DFT results

hybrid DFT (HSE06) run on Hg2Zn2Se3Te [P-4m2], Al substituting for Zn, 1 in 8 finished: calculated widest gap near the Fermi level = 0.352 eV, calculated gap between filled and empty levels = 0.000 eV
hybrid DFT (HSE06) run on SrZn2P2 [I4/mmm], silver substituting for zinc, 1 out of 10 finished: calculated widest gap near the Fermi level = 0.533 eV, calculated gap between filled and empty levels = 0.000 eV; vs experiment: SrZn2P2 (P-3m1): optical gap 1.7 eV (an indirect gap, at an unstated temperature, from a diffuse-reflectance Tauc plot, on a powder)
hybrid DFT (HSE06) run on ZnWO4 [P2/c], bismuth substituting for tungsten, 1 out of 8 finished: calculated widest gap near the Fermi level = 3.149 eV, calculated gap between filled and empty levels = 0.000 eV, net spin moment of the cell = 1 μB, largest spin moment on one atom = 0.187 μB
SOGGA11 run on ZnAlSiN3 [P1], lead substituting for aluminum, 1 out of 6 finished: calculated widest gap near the Fermi level = 1.805 eV, calculated gap between filled and empty levels = 0.000 eV